Computed values

We ran HSE06 on the (110) surface of Zr6C5 [C2/m] (14.2 Å film) and found that its theoretical bandgap energy is 0.00 eV.

We ran r2SCAN on an InSc$_4$GeC$_2$(11$\bar{2}$0) slab [#187] (8.2 Å slab) and found that its average nearest-neighbor distance ⟨d$_{NN}$⟩ is 2.340 Å, its film thickness (nucleus to nucleus) is 6.510 Å and its minimum atomic pair distance r$_{min}$ is 2.120 Å.

When a TlLi$_2$AsS$_4$(100) slab [#121] (6.6 Å slab) is calculated with TM (remark: doubtful: it includes the strain energy of another functional's geometry), the E$_{surf}$ is 0.34 J/m^2.

We ran LDA on a MoNaKO$_2$F$_4$(100) slab [#129] (12.0 Å slab) (remark: doubtful: the cells may differ in a second way, such as a distortion that only some of them made, so their differences needn't come from the stated change) and found that its ionisation energy is 7.26 eV.

When Ga$_2$Rh$_2$Sr [#139] is calculated with HSE06, the electronic density of states near the Fermi level (within about 0.4 eV) is 0.254 states/eV per atom.

When Mn substituting for Ru in Ru2PtGa3 [P4/mmm] (1 in 8) is calculated with r2SCAN+rVV10, the ΔE$_{sub}$ is 0.24 eV.

When Pt$_2$MoSi$_3$ [#26] is calculated with LDA, the electronic density of states near the Fermi level (within about 0.4 eV) is 0.224 states/eV per atom.

We ran HSE06 on Pd$_3$CrTi$_4$ [#123] and found that its electronic density of states near the Fermi level (within about 0.2 eV) is 0.897 states/eV per atom.

We ran HSE06 on Mn$_{Fe}$ (next to 4 B, 8 Co, 1 Fe and 2 Ni) in NiCo$_4$Fe$_3$B$_4$ [#35] (substitution level 1/9) and found that its electronic density of states near the Fermi level (within about 0.4 eV) is 0.218 states/eV per atom, its spin polarization near the Fermi level is -1.92 %, its net spin magnetic moment per cell is 43.09 μ_B and its largest local magnetic moment (spin contribution) is 3.409 μ_B.

We ran HSE06 on BiSn$_4$La$_3$ [#140] and found that its electronic density of states near the Fermi level (within about 0.4 eV) is 0.464 states/eV per atom.

When ZrVSe4 [P2/m] is calculated with LDA, the magnetic moment per atom is 0.18 Bohr magnetons per atom.

We ran SOGGA11 on V$_{N}^{0}$ (site 2 of 8) in Al$_4$GaB$_3$N$_8$ [#8] (32-atom supercell, referenced to the pure elements) (remark: doubtful: it includes the strain energy of another functional's geometry) and found that its ΔE$_f$ is 4.27 eV.

We ran HSE06+D3 on a sheet of α-MgCl2 [R-3m] (2 layers) and found that its energy of cleavage is 0.16 J/m^2.

We ran PBEsol on a neutral H interstitial in LaNiO6At [P312] (27-atom cell) and found that its theoretical gap between the highest occupied and lowest unoccupied levels is 0.000 eV.

When Ag$_2$B$_2$SSe$_3$ [#5] is calculated with r2SCAN, the theoretical width of the largest electronic gap close to E$_F$ is 2.049 eV and the theoretical gap between the highest occupied and lowest unoccupied levels is 2.049 eV.

We ran r2SCAN on Fe$_{Ga}$ in GaIn$_3$As$_3$Sb [#160] (substitution level 1/4) and found that its ΔE$_{sub}$ is 1.68 eV.

When Pb$_2$MgS$_2$Se [#164] is calculated with SevenNet-l3i5 (machine-learned potential), the elastic constant C$_{44}$ is 36.80 GPa, the ν (Hill average) is 0.304, the polycrystalline longitudinal sound velocity is 3.738 km/s, the S-wave velocity of the polycrystalline material is 1.982 km/s and the Debye temperature from elastic constants is 226.0 K.

We ran PBEsol on In$_{V}$ in VMgO$_3$ [#63] (substitution level 1/6) and found that its net spin magnetic moment per cell is 4 μ_B and its largest local magnetic moment (spin contribution) is 0.669 μ_B.

We ran vdW-DF2 on the (100) surface of Co4Ni [C2/m] (3.5 Å film) (remark: doubtful: it includes the strain energy of another functional's geometry) and found that its E$_{surf}$ is 2.00 J/m^2.

We ran r2SCAN on Rh5InAl4 [P4/mmm] and found that its a is 2.969 Å, its c-axis lattice parameter is 15.73 Å, its mass density is 8.824 g cm⁻³, its average nearest-neighbor distance ⟨d$_{NN}$⟩ is 2.583 Å and its minimum atomic pair distance r$_{min}$ is 2.540 Å.

When the (001) surface of V2Mo2C3 [C2/m] (15.2 Å film) is calculated with r2SCAN, the E$_{surf}$ is 2.40 J/m^2.

We ran HSE06 on Zr substituting for Mo in wolframite-type MgMoO4 [P2/c] (12.5% Zr) and found that its theoretical width of the largest electronic gap close to E$_F$ is 1.973 eV, its theoretical gap between the highest occupied and lowest unoccupied levels is 0.654 eV, its net spin magnetic moment per cell is 2 μ_B and its largest local magnetic moment (spin contribution) is 0.476 μ_B. In the lab, undoped MgMoO4 (C2/m) shows a band gap of 4.97 eV (single crystal, optical absorption edge).

When In$_{Al}$ (site 2 of 2) in Al$_3$Zr$_{12}$Mg [#123] (substitution level 1/6) is calculated with PBEsol, the electronic density of states near the Fermi level (within about 0.4 eV) is 0.892 states/eV per atom.

We ran r2SCAN on a CaO$_2$(010) slab [#15] (3.5 Å slab) and found that its electron affinity is 2.00 eV.